First-principles data

| Formula | Symmetry | experiment | Method | Result |
|---|---|---|---|---|
| Mg2SiTe2Se2 | No. 42 | - | AM05 | calculated band gap 2.10 eV |
| zinc-blende beryllium selenide | No. 216 | electronic permittivity 6.1 | PBEsol | mean electronic relative permittivity 6.113; long-wavelength refractive index (mean over directions) 2.472; birefringence (extraordinary less ordinary index) 0.000 |